DFT results

Compound  Symmetry  measured  Theory  V_0 (RPA) [Å3/atom]
AuCs6SbTe  P-6  -  the RPA on the volume (on PBEsol's orbitals)  51.47
CsSn2Te6Tl  P1  -  the RPA on the volume (on PBEsol's orbitals)  39.46
BrClI3Rb5  R3m  -  the RPA on the volume (on PBEsol's orbitals)  43.93
chalcopyrite silver gallium telluride  -  volume = 29.51 Å³/atom (diffraction)  the RPA on the volume (on PBEsol's orbitals)  30.20